DFT results

formula	space group	system	theory	remark	result	expt.
NbMoN₂	P3̄m1	+1.6% biaxial strain in the (0001) plane	RPBE	-	computed bandgap 0.00 eV	-
KLaTi₂O₆	Amm2	-	DFT-LDA	doubtful	computed lowest direct bandgap 2.001 eV	-
cadmium indate	Fd3̄m	on the lattice of CdGa2O4	DFT (PBE)	doubtful	harmonic mean of the directional hole effective masses 1.497 mₑ	-
magnesium chloride	P4₂/mnm	-2% biaxial strain in the (001) plane	DFT (PBE)	-	computed bandgap 4.58 eV	unstrained MgCl2 (R-3m): band gap 9.2 eV
CaI2	Pnnm	-	DFT (r2SCAN)	-	average electron effective mass 0.64 mₑ	-
KSrCO₃F	P6̄m2	-2% biaxial strain in the (0001) plane	DFT (PBE)	-	a 5.221 Å; c lattice constant 4.805 Å; ρ 3.012 g/cc; average distance from each atom to its closest neighbor 1.851 Å; smallest first-neighbour distance of strontium 2.402 Å; longest Sr–neighbour distance in the first coordination sphere 2.618 Å	unstrained KSrCO3F (P-6m2): a = 5.26, c = 4.696 Å
TaNb₃S₄Se₄	P3m1	+1.2% biaxial strain in the (0001) plane	PBE+D3(BJ)	-	energy difference ΔE with respect to the unstrained lattice 3.617 meV per atom; mean in-plane stress σ_∥ (positive = tensile) 2.487 GPa	-
Cu₂InGaO₄	C2/m	-2% uniaxial strain along [001]	r²SCANh+D4	-	computed lowest direct bandgap 1.835 eV	-
Cd₆S₃Se₂Te	Cm	-0.8% uniaxial strain along [010]	Stillinger-Weber (force field)	-	energy difference ΔE with respect to the unstrained lattice 0.462 meV per atom; longitudinal stress in uniaxial tension (+) or compression (−) -0.674 GPa	-
lithium niobate-type zinc metagermanate	-	-	DFT (PBE)	-	computed bandgap 1.32 eV	-
BaNi₂GeAs	C2/m	-	DFT (PBE)	doubtful: it includes the strain energy of another functional's geometry	E_f -0.51 eV per atom	-
Au₂CuSn₃	C2/m	-	PET-MAD-S 1.6 (machine-learned potential)	-	shear modulus (VRH average) 24.91 GPa; Young's modulus (Voigt–Reuss–Hill average) 67.77 GPa	-
Ge₂BiGa₃Se₈	C222	on the lattice of Ge2BiSb3Se8	DFT-LDA	doubtful	density of states N(E) averaged over approximately E_F ± 0.4 eV 0.400 states/eV per atom	-
CdSnSeTe	R3m	-	DFT (PBEsol)	-	E_f -0.35 eV per atom	-
PZT 50/50	Pmm2	-	SevenNet-0 (machine-learned potential)	-	volume 14.5 Å3/atom	-
TaCu	P4/nmm	-	EAM (force field)	doubtful: it relaxed to a cell whose proportions differ from the given one's by over 8%	volume 15.1 Å3/atom	-
CdHgSe2	P3m1	-1.5% biaxial strain in the (11-20) plane	DFT (PBEsol)	without LO-TO splitting	highest optical phonon frequency at Γ 186 1/cm	-
ordered CdS₀.₅Se₀.₅	P3m1	-	GW (G0W0@PBE)	-	computed lowest direct bandgap 1.363 eV	-
zincblende gallium nitride	F4̄3m	-	DFT (PBE)	-	average ε_∞ 6.089	electronic permittivity 5.35 (zinc blende, single crystal, 300 K)
Na₂Mg₅Sn₃	I4/mmm	+2.25% biaxial strain in the (001) plane, other dimensions held	DFT (PBEsol)	-	density of states N(E) averaged over approximately E_F ± 0.2 eV 0.321 states/eV per atom; energy difference ΔE with respect to the unstrained lattice 4.158 meV per atom; mean in-plane stress σ_∥ (positive = tensile) 1.175 GPa	-
Y2In3GaAs6	Pmm2	at 4 GPa	PET-MAD-S 1.6 (machine-learned potential)	-	volume 22.1 Å3/atom	-
MnFeCo₃Ni₃	P4mm	-	DFT (PBEsol)	-	net magnetization 1.34 Bohr magnetons per atom	-
MgCd2Se2Te	P3m1	-	DFT (PBE)	-	E_f -0.72 eV per atom	-
Ge₃S₅Se	P3m1	-	hybrid DFT (HSE06)	-	computed bandgap 0.34 eV	-